| crystal | space group | case | theory | volume [Å3/atom] | experiment |
|---|---|---|---|---|---|
| NaCl-type lithium hydride | - | - | PET-OMAD-S (machine-learned potential) | 7.8 | volume 8.45 Å³/atom (diffraction) |
| orthorhombic Mo3Ta | Cmmm | - | PBE | 16.3 | - |
| fluorite-type In2Au | - | +0.8% (001) biaxial strain | PBE+D3 | 24.0 | unstrained In2Au (Fm-3m): volume 22.91 Å³/atom (diffraction) |
| PtGeO2 | R-3m | - | PET-OMat-S (machine-learned potential) | 12.7 | - |